zinc blende boron arsenide, -1.5% uniaxial strain along [110] by PBEsol → calculated minimum vertical band gap 3.004 eV; vs expt.: unstrained BAs (zinc blende, F-43m): smallest direct gap = 4.12 eV (300 K, spectroscopic ellipsometry)
zinc blende mercuric selenide [F-43m, no. 216] by revPBE+D3 → volume per atom 28.2 Å3/atom; vs expt.: volume = 28.07 Å³/atom (diffraction)